HSE06 hybrid DFT run on Ti₈Si₂C₃N₃ in P-3m1, trigonal finished: electronic DOS in a window of about ±0.4 eV centered on the Fermi energy = 0.237 states/eV per atom
r2SCAN+D3(BJ) run on Mo₃ReS₆Se₂ in Pmm2, orthorhombic, Seᵢ× center, 24-atom cell (remark: doubtful: the cells may differ in a second way, such as a distortion that only some of them made, so their differences needn't come from the stated change) finished: electronic DOS in a window of about ±0.4 eV centered on the Fermi energy = 0.180 states/eV per atom
HSE06 hybrid DFT run on MoVS₃Se, I_S center (site 2 of 3) in a sheet, 16.7% I finished: electronic DOS in a window of about ±0.4 eV centered on the Fermi energy = 0.245 states/eV per atom
HSE06 hybrid DFT run on Y₂Pd₆P₃ in P31m, trigonal, Ta_Y center, 1 in 6 finished: electronic DOS in a window of about ±0.4 eV centered on the Fermi energy = 0.358 states/eV per atom
r2SCAN meta-GGA run on PtPd14Cu in Amm2, neutral O interstitial, 48-atom cell finished: electronic DOS in a window of about ±0.4 eV centered on the Fermi energy = 1.523 states/eV per atom
r2SCAN meta-GGA run on TaVMo6 in P4/mmm, neutral V-on-Mo antisite (site 2 of 3), 32-atom cell finished: electronic DOS in a window of about ±0.4 eV centered on the Fermi energy = 0.521 states/eV per atom
r2SCAN+rVV10 run on Ge₂SbSe₃ in P-1, triclinic finished: electronic DOS in a window of about ±0.4 eV centered on the Fermi energy = 0.200 states/eV per atom
optB88-vdW run on beta-Ti3Au in Pm-3n, Mo substituting for Au, 25% Mo finished: electronic DOS in a window of about ±0.4 eV centered on the Fermi energy = 1.304 states/eV per atom
r2SCAN+SOC run on CaRhN in P4₂/mmc, tetragonal, Cᵢ× center, 24-atom cell finished: electronic DOS in a window of about ±0.4 eV centered on the Fermi energy = 0.396 states/eV per atom
r2SCAN meta-GGA run on Sr₂Pd₄GeBi₃ in P-4m2, tetragonal, V_Bi× center (5-fold site), 30-atom cell finished: electronic DOS in a window of about ±0.4 eV centered on the Fermi energy = 0.531 states/eV per atom
DFT (PBEsol) run on Ta₂Nb₃Ru₅ in P2/m, monoclinic, Hf_Ta center, 1 in 6 finished: electronic DOS in a window of about ±0.4 eV centered on the Fermi energy = 0.624 states/eV per atom
r2SCAN meta-GGA run on BaMn₂Bi₂ in I4/mmm, tetragonal (remark: not the ground state) finished: electronic DOS in a window of about ±0.4 eV centered on the Fermi energy = 0.540 states/eV per atom, spin polarisation of the electronic states near the Fermi level = -44.88 %, max. atomic spin moment ms = 4.516 Bohr magnetons [observed: ordered moment 3.83 μB (ThCr2Si2-type, single crystal, for Mn, 4 K, single-crystal neutron diffraction)]